compound  space group  system  method  result  observed
N4 Nb3 Zr1  P-6m2, No. 187  on the lattice of Hf3ZrN4  DFT (PBEsol)  average DOS within approximately ±0.2 eV of the Fermi level 0.348 states/eV per atom  -
C2 Nb1 Ta1  P4/nmm, No. 129  -  revPBE  average DOS within approximately ±0.2 eV of the Fermi level 0.341 states/eV per atom  -
α-Ti  -  -  DFT (PBE)  average DOS within approximately ±0.2 eV of the Fermi level 1.083 states/eV per atom; ⟨v<sub>F</sub>⟩ 2.522 10⁵ m/s; directionally averaged bare plasma frequency 3.813 eV; basal-plane Drude plasma energy ħω_p 3.766 eV; bare c-axis plasma frequency ω<sub>p</sub>,c 3.905 eV; product of resistivity and electron mean free path, averaged over directions 11.74 10⁻¹⁶ Ω m²  plasma energy 2.52 eV (Drude fit by eye to infrared optical constants)
Ti2AlN  P63/mmc  -0.5% biaxial strain in the (0001) plane  DFT-LDA  average DOS within approximately ±0.2 eV of the Fermi level 0.461 states/eV per atom  -
cubic antiperovskite La<sub>3</sub>AlN  -  -  LDA+SOC  average DOS within approximately ±0.2 eV of the Fermi level 0.538 states/eV per atom  -
Nb1 W2  I4/mmm, No. 139  -  DFT-LDA  average DOS within approximately ±0.2 eV of the Fermi level 0.388 states/eV per atom; ⟨v<sub>F</sub>⟩ 8.483 10⁵ m/s; G<sub>H</sub> 125.9 GPa; Young's modulus (Voigt–Reuss–Hill average) 329.2 GPa; elastic stiffness coefficient c<sub>11</sub> 492.1 GPa; elastic stiffness coefficient c<sub>12</sub> 184.7 GPa  -
Cu1 Ga2 Ir1  P4/mmm, No. 123  on the lattice of IrCuAl2  optB88-vdW  average DOS within approximately ±0.2 eV of the Fermi level 0.339 states/eV per atom; ⟨v<sub>F</sub>⟩ 5.251 10⁵ m/s  -
Mo3 Ni1  Pm-3m, No. 221  -  r2SCAN meta-GGA  average DOS within approximately ±0.2 eV of the Fermi level 0.786 states/eV per atom; ⟨v<sub>F</sub>⟩ 5.460 10⁵ m/s; G<sub>H</sub> 77.57 GPa; Young's modulus (Voigt–Reuss–Hill average) 211.3 GPa; elastic stiffness coefficient c<sub>11</sub> 297.2 GPa; elastic stiffness coefficient c<sub>12</sub> 233.9 GPa  -